Simulation summary

Ba2TeS (P4/mmm) | GLLB-SC | mean electron mass: 0.38 m_e
RuS2 (Pnnm) | DFT-PBE | volume: 15.6 Å³/atom; vs experiment: RuS2 (Pa-3): volume = 14.72 Å³/atom (diffraction)
In2O3 (Pbcn), (010) surface, 5.5 Å film | DFT-PBEsol | electron affinity: 5.63 eV; vs experiment: In2O3 (Ia-3): electron affinity = 4.3 eV
pyrite-type PdSb2, (001) slab, 13.1 Å thin film | DFT-PBEsol | work function: 4.50 eV